Calculated properties

| crystal | space group | theory | V/N [A^3/atom] | measured |
|---|---|---|---|---|
| HfZrCu6 | Pmm2 | DFT (r2SCAN) | 14.0 | - |
| V2MoCr | P4/mmm | DFT (r2SCAN) | 13.6 | - |
| Na2CdFeCl6 | P1 | r²SCAN+U | 23.3 | - |
| PbMgGeCl6 | P-31c | r²SCAN+rVV10 | 26.1 | - |
| C11H11Cl2N3O3 | P-1 | r²SCAN+rVV10 | 10.1 | - |
| NaBC4N4 | Fd-3m | DFT (r2SCAN) | 20.5 | - |
| BaTb2S4 | Pnma | r²SCAN+rVV10 | 25.6 | - |
| Ba5Zr2N6 | P-1 | DFT (r2SCAN) | 21.8 | - |
| Mg2Ag5Sn2 | Amm2 | DFT (r2SCAN) | 20.0 | - |
| TiPdPtCu | I-4m2 | DFT (r2SCAN) | 14.2 | - |
| SrAu3Sn2 | C2/m | DFT (r2SCAN) | 23.1 | - |
| C22H40N6NiO2 | P-1 | r²SCAN+rVV10 | 7.7 | - |
| Co2HfGe | Cmcm | DFT (r2SCAN) | 14.2 | - |
| Rb2KGeBr5 | Cmc2_1 | r²SCAN+rVV10 | 34.0 | - |
| BiAlGeO5 | C2/c | DFT (r2SCAN) | 11.8 | - |
| CuTiTaS4 | Imma | DFT (r2SCAN) | 18.0 | - |
| PtSe2 | Pbca | r²SCAN+rVV10 | 22.9 | PtSe2 (P-3m1): volume 20.18 Å³/atom (diffraction) |
| L21 UNi2In | - | DFT (r2SCAN) | 17.1 | - |
| Na2Fe(PO4)F | Pbcn | r²SCAN+U | 11.8 | - |
| SrCa3Ru2O8 | Iba2 | DFT (r2SCAN) | 12.8 | - |
| La4RhSn8 | Pmm2 | DFT (r2SCAN) | 28.5 | - |
| C11H15N3O6S | P2_1 | r²SCAN+rVV10 | 8.9 | - |
| C5H8N4O | P21/c | r²SCAN+rVV10 | 9.2 | volume 9.65 Å³/atom (123 K, diffraction) |
| Pd4Cu2Al | P1 | DFT (r2SCAN) | 13.8 | - |
| Ca5Al5Bi | P-6m2 | DFT (r2SCAN) | 25.6 | - |
| SrCd3Cl8 | R-3m | r²SCAN+rVV10 | 26.2 | - |
| Zr3N4 | Fd-3m | DFT (r2SCAN) | 13.6 | Zr3N4 (I-43d): volume 10.94 Å³/atom (diffraction) |
| La6NiRhIr2 | R3 | DFT (r2SCAN) | 29.4 | - |
| Ca2AgIn | Pmma | DFT (r2SCAN) | 26.6 | - |
| Ir3Zn22 | C2/m | DFT (r2SCAN) | 14.5 | - |
| Cu2Ag5Au4 | P2/m | DFT (r2SCAN) | 16.7 | - |
| Cs2Cu2P6O18·8H2O | P-1 | DFT (r2SCAN) | 11.5 | volume 11.66 Å³/atom (diffraction) |